DFT results

cubic Ba2MgO6Te in Fm-3m was studied in GW (G0W0 from PBE), where its calculated E_g equals 4.23 eV.
Within PET-MAD-S 1.6 (machine-learned potential), rhombohedral ordered Hf0.75Ti0.25N in R-3m ((10-10) plane strained biaxially by +0.8%) is found to have a volume per atom of 11.2 Å³/atom.
Within DFT-PBE, rhombohedral ordered Cs0.5Na0.5Cl in R-3m ((0001) plane strained biaxially by -1.5%) (remark: without LO-TO splitting) is found to have a top zone-centre optical mode of 158 cm⁻¹.
orthorhombic tantalum titanium silicide (TaTiSi4) in Amm2 (keeping the ZrTiSi4 lattice) was studied in DFT-PBE, where its density of electronic states g(E) within roughly 0.2 eV on either side of the Fermi level equals 0.507 states/eV per atom.
Within HSEsol, trigonal ordered Sn0.125Si0.875C in P3m1 ((0001) plane strained biaxially by +2.4%) is found to have a calculated min. direct gap of 3.518 eV.
tetragonal Ti2MnRu intermetallic in P4/mmm was studied in DFT-PBE, where its frequency of the lowest Γ-point optical mode (negative values denote imaginary frequencies) equals 162.1 cm⁻¹.
Within DFT-PBE, cubic CoTi2 intermetallic in Fm-3m is found to have a volume per atom of 16.2 Å³/atom. Measurements on CoTi2 (Fd-3m) find a volume of 12.70 Å³/atom (diffraction).
A 2D slab of ordered Sn0.5Ge0.5Se2 was studied in SCAN, where its valence band maximum below the vacuum level equals 5.99 eV.
trigonal CMoN3TaV2 in P3m1 was studied in DFT-PBE, where its crystallographic density D_x equals 9.219 g/cm³, its mean nearest-neighbour distance equals 2.119 Å, its a equals 2.849 Å, its c-axis lattice parameter equals 11.09 Å and its average distance from the V site to its 6 nearest neighbors equals 2.096 Å.
Within HSEsol, a 2D slab of BiFeSbTe4 is found to have a net magnetic moment μ of 0.57 μB per atom.
Within DFT-PBEsol, PtAg3Sn4 in P2/m is found to have a volume per atom of 21.7 Å³/atom.
tetragonal TiRhAl2 intermetallic in I4/mmm was studied in SevenNet-0 (machine-learned potential) (remark: doubtful), where its formation energy per atom equals -0.68 eV/atom.
Within DFT-r2SCAN, tetragonal yttrium aluminum oxide (YAlO3) in I4/mcm is found to have a calculated min. direct gap of 4.243 eV.
triclinic AsGa3In2N4 in P1 was studied in DFT-PBE (remark: doubtful: the gap is so narrow that the bands may be inverted), where its electron effective mass m* equals 0.04 m_0.
trigonal HgS3Te3Zn5 in P3m1 was studied in Stillinger-Weber (force field), where its second-order elastic constant C44 equals 25.78 GPa, its Poisson's ratio (Voigt–Reuss–Hill average) equals 0.331, its polycrystalline longitudinal sound velocity equals 4.794 km s⁻¹, its transverse acoustic velocity v_T in polycrystalline form equals 2.408 km s⁻¹ and its elastic-constant Debye temperature T_D equals 274.9 K.
Within MACE-MPA-0+D3(BJ) (machine-learned potential), trigonal ordered Mg0.5Zn0.5Se in P3m1 is found to have a second-order elastic constant C44 of 14.66 GPa.
Within DFT-r2SCAN, monoclinic ordered Mg0.375Zn0.625O in Pm is found to have a volume per atom of 11.8 Å³/atom.
rhombohedral lithium osmium iron nitride (Li2OsFeN6) in R-3 (at p = 16 GPa) was studied in DFT (LDA), where its net magnetic moment μ equals 0.00 μB per atom.
Within HSE06+D3(BJ), rhombohedral zinc indium aluminum oxide (Zn3InAlO6) in R3m (+2% [0001] uniaxial strain, lateral dimensions fixed) is found to have a calculated min. direct gap of 2.966 eV.
Within rVV10, tetragonal GeO2Zn in P4mm (remark: without LO-TO splitting) is found to have a top zone-centre optical mode of 536 cm⁻¹.
Within DFT-PBE, rock-salt ITl ((001) plane strained biaxially by +1%) is found to have a volume per atom of 46.0 Å³/atom. Measurements on unstrained ITl (Pm-3m) find a volume of 36.99 Å³/atom (diffraction).
Within PBE+D3(BJ), InGaS2 in R3m is found to have a volume per atom of 23.7 Å³/atom.
tetragonal lead zirconium titanium oxide (Pb2ZrTiO6) in P4/mmm (Pmmm initial structure) was studied in DFT-r2SCAN, where its volume per atom equals 13.4 Å³/atom.
Within SevenNet-0 (machine-learned potential), tetragonal strontium calcium cobalt oxide (SrCaCo2O4) in I4/mmm is found to have a volume per atom of 13.1 Å³/atom.
ZrTiVN3 in P3m1 (-0.8% uniaxial strain along [1-100]) was studied in DFT-PBEsol, where its volume per atom equals 9.8 Å³/atom.
Within MACE-MPA-0+D3(BJ) (machine-learned potential), trigonal ordered MoS1.5Se0.5 in P-3m1 ((0001) plane strained biaxially by +1%) is found to have a total energy per atom referenced to zero strain of 3.669 meV/atom and an average in-plane stress (tensile positive) of 3.106 GPa.
tetragonal sodium oxide (NaO3) in I4/mcm was studied in SevenNet-l3i5 (machine-learned potential), where its bulk modulus equals 33 GPa.
tetragonal cesium zinc bromide (Cs3ZnBr5) in I4/mcm ((001) plane strained biaxially by -3%) was studied in HSE06@PBE, where its calculated min. direct gap equals 4.947 eV.
rhombohedral IKO3 in R3m (initialized in the R3m phase) was studied in PBE+D3, where its calculated min. direct gap equals 1.824 eV. Experimentally, IKO3 (P1) has an optical gap of 4.02 eV (single crystal, 298 K, optical absorption edge).
Within DFT-PBE, trigonal ruthenium nickel germanide (RuNi2Ge6) in P-3m1 is found to have a calculated E_g of 0.00 eV.
NbTi3O8 in C2/m (+2.4% biaxial strain in the (001) plane, other dimensions held) was studied in PET-OMat-S (machine-learned potential), where its total energy per atom referenced to zero strain equals 18.11 meV/atom and its average in-plane stress (tensile positive) equals 10.41 GPa.
Within DFT-PBEsol, hexagonal hafnium gallium aluminum carbide (Hf4GaAlC2) in P-6m2 (keeping the Ti4GaAlC2 lattice) is found to have a mean nearest-neighbour distance of 2.303 Å and an average distance from the Hf site to its 3 nearest neighbors of 2.155 Å.